Computed values

Within GGA-PBEsol, a neutral N vacancy (site 1 of 3) in Al4N3P in P3m1 (32-atom cell) is found to have a N(E) within ~0.4 eV of E_F of 0.143 states/eV per atom.
Within HSE, substitutional Cu on the Zn site (site 1 of 2) in tetragonal ordered Cd0.4Zn0.6Se in I-4m2 (1 in every 9 substituted) (remark: doubtful: it includes the strain energy of another functional's geometry) is found to have a substitutional energy of 2.11 eV.
Within MS0, the (11-20) surface of NaICl2 in P63/mmc (10.9 Å film) is found to have a VBM depth below vacuum of 6.18 eV.
SrGeF6 in P312 was studied in r²SCAN, where its volume equals 15.3 A^3/atom.
Substitutional Ge on the Sn site in a sheet of SnPtO4 (16.7% Ge-doped) was studied in HSE, where its distance between the outermost atomic planes equals 1.958 Å, its mean dopant-site bond length (CN = 6) equals 1.943 Å and its per-atom area change ΔA/A_0 equals -1.784 %.
Within sX-LDA, neutral Se on the Pt site in a sheet of MnPt2Se6 (supercell of 27 atoms) (remark: doubtful: the k-mesh, or the interpolation on it, may be too coarse) is found to have a calculated widest DOS gap near the Fermi level E_F of 0.406 eV.
The (110) surface of MgHgSe2 in I-42d (10.6 Å film) was studied in HSE12, where its VBM depth below vacuum equals 6.51 eV.
Within SCAN+rVV10, tetragonal Y2IrSi2 in P4/mbm (remark: doubtful: it includes the strain energy of another functional's geometry) is found to have a ΔH_f of -1.04 eV/atom.
Within r²SCAN, orthorhombic Rh6NiAl5 in Cmmm is found to have a N(E) within ~0.4 eV of E_F of 0.321 states/eV per atom, a spin polarization near the Fermi level of -39.79 % and a maximum spin magnetic moment on a single atom of 1.071 μB.
Within r2SCAN+rVV10, a (100)-oriented surface of tetragonal SnS in I4/m (thickness t = 5.5 Å) is found to have a CBM depth below vacuum of 3.80 eV. When SnS (orthorhombic (GeS-type, Pnma)) is measured, the electron affinity is 3.78 eV ((100) face, photoemission plus optical absorption).
The (110) surface of MoCu5 in P4/mmm (3.6 Å film) was studied in r²SCAN, where its average nearest-neighbour interatomic distance equals 2.439 Å, its extent of the slab's atomic coordinates along the surface normal equals 1.737 Å and its shortest nearest-neighbor distance equals 2.403 Å.
TiV3In2 in Amm2 was studied in HSE, where its compression modulus equals 138 GPa.
ZrGeO4 in I41/a was studied in GGA-PBEsol, where its ΔH_f equals -2.65 eV/atom.
Within r²SCAN, a (010)-oriented surface of monoclinic Sc6GeS5 in C2/m (thickness t = 11.0 Å) is found to have a surface energy σ of 1.11 J m-2.
A neutral Pt vacancy (site 1 of 2) in ZrTa2Pt2Se10 in P3m1 (45-atom cell) was studied in HSE06+D3(BJ), where its N(E) within ~0.4 eV of E_F equals 0.264 states/eV per atom.
Within MACE-MPA-0 (machine-learned potential), orthorhombic ordered Mg0.5Cd0.5S0.5Se0.5 in Pmc21 is found to have a compression modulus of 46 GPa.
Within r²SCAN, a (100)-oriented surface of tetragonal BaAg2Ge2 in I4/mmm (thickness t = 4.6 Å) is found to have an average nearest-neighbour interatomic distance of 2.695 Å, an extent of the slab's atomic coordinates along the surface normal of 2.428 Å and a shortest nearest-neighbor distance of 2.452 Å.
Substitutional W on the Si site in Mn5Si3-type Y5Si3 (1 in every 12 substituted) was studied in HSE, where its substitutional energy equals 4.45 eV.
monoclinic Hf2CoSn in P21/m was studied in GGA-PBEsol, where its volume equals 19.0 A^3/atom.
A neutral Co monovacancy (site 6 of 7) in orthorhombic V3Co13 in Amm2 (supercell size: 32 atoms, chemical potential limit: V-rich) was studied in GGA-PBEsol (remark: doubtful), where its formation energy equals 2.00 eV.
Within SG4, TiVRuSi2 in Pmc21 is found to have a volume of 13.7 A^3/atom.
A neutral Ge-on-Ni antisite (site 1 of 3) in Y2Ni4Ge3Si in P-4m2 (30-atom cell, from the pure elements) was studied in LDA (remark: doubtful: it includes the strain energy of another functional's geometry), where its formation energy equals 0.56 eV.
A (001)-oriented surface of orthorhombic EuI2 in Pbca (thickness t = 8.1 Å) was studied in GGA-PBEsol, where its CBM depth below vacuum equals 2.16 eV.
Within GGA-PBEsol, a (100)-oriented surface of monoclinic LaZnAl in C2/m (thickness t = 7.6 Å) is found to have a surface energy σ of 1.32 J m-2.